{"compound": "FeGa", "space_group": "R-3m", "system": "substitutional indium on the gallium site (site 1 of 3), 1 out of 13", "method": "r2SCAN+rVV10", "N(E) within ~0.4 eV of EF [states/eV per atom]": 0.464, "spin polarization near the Fermi level [%]": -61.72, "net spin magnetization integrated over the cell [Bohr magnetons]": 30.77, "highest spin moment of any atom [Bohr magnetons]": 2.702}
{"compound": "BaCeN2(11-20)", "space_group": "P6_3/mmc", "system": "9.1 Å thin film", "method": "r²SCAN", "E_vac − E_VBM [eV]": 1.8}
{"compound": "Ba3In2O6", "space_group": "I4/mmm", "system": "Lu substituting for Ba (8-fold site), 1 in 9", "method": "HSE06", "theoretical max. energy gap near EF [eV]": 1.828, "theoretical HOMO-LUMO gap [eV]": 0.000, "experimental value": "undoped Ba3In2O6 (tetragonal, I4/mmm): band gap = 2.8 eV (powder)"}
{"compound": "BiSb5SeTe8", "space_group": "P1", "system": "neutral Te vacancy (site 8 of 8), 30-atom cell, from the pure elements", "method": "r2SCAN+D3(BJ)", "E_form [eV]": 1.8}
{"compound": "Al2PN", "space_group": "P4/mmm", "method": "PET-OMAD-S (machine-learned potential)", "atomic volume [Å^3/atom]": 12}
{"compound": "Sc3RhAl3Sn2(10-10)", "space_group": "P-62m", "system": "18.0 Å thin film", "method": "r2SCAN-L", "N(E) within ~0.2 eV of EF [states/eV per atom]": 0.400}
{"compound": "V2Pt3(110)", "space_group": "I4/mmm", "system": "5.7 Å thin film", "method": "HSE06", "remark": "doubtful: it includes the strain energy of another functional's geometry", "surface energy per unit area [J/m^2]": 2.7}
{"compound": "TaNb3C2", "space_group": "Pmn21", "system": "(010) surface, 10.9 Å film", "method": "r2SCAN+SOC", "N(E) within ~0.2 eV of EF [states/eV per atom]": 0.554}
{"compound": "Sc2In3GaN6", "space_group": "C2/m", "system": "neutral indium vacancy (site 2 of 2), 36-atom host supercell", "method": "rMS-RPBEl", "net spin magnetization integrated over the cell [Bohr magnetons]": 3, "highest spin moment of any atom [Bohr magnetons]": 0.251}
{"compound": "Fr4NaLi3Te4", "space_group": "I-42m", "method": "PBEsol", "harmonic average of the effective mass of holes over crystal directions [m₀]": 0.741, "formation energy referenced to the P4/nmm phases of FrNaTe and FrLiTe [meV/atom]": 8.485}
{"compound": "La3FeAu", "space_group": "C2/m", "method": "WC", "remark": "doubtful: it includes the strain energy of another functional's geometry", "enthalpy of formation [eV per atom]": -0.2}
{"compound": "Sr2MgIn7", "space_group": "P-4m2", "system": "neutral C interstitial, 30-atom cell", "method": "BEEF-vdW", "N(E) within ~0.4 eV of EF [states/eV per atom]": 0.353}
{"compound": "Y5Sc3As8", "space_group": "R-3m", "system": "neutral yttrium vacancy (site 1 of 3), vs. pure elements, 32 atoms/cell", "method": "MS1", "remark": "doubtful: it includes the strain energy of another functional's geometry", "E_form [eV]": 6.5}
{"compound": "Mo4SSe2Te5", "space_group": "P3m1", "system": "neutral selenium vacancy (site 2 of 2), 36-atom host supercell", "method": "HISS", "remark": "doubtful", "net spin magnetization integrated over the cell [Bohr magnetons]": 0.500, "highest spin moment of any atom [Bohr magnetons]": 0.218}
{"compound": "YNi2Al2", "space_group": "I4/mmm", "method": "PET-OMat-S (machine-learned potential)", "lowest zone-centre optic mode frequency (negative when imaginary) [cm-1]": 75.71}
{"compound": "Ti2WC2", "space_group": "R3m", "method": "r2SCAN+SOC", "remark": "doubtful: it includes the strain energy of another functional's geometry", "enthalpy of formation [eV per atom]": -0.8}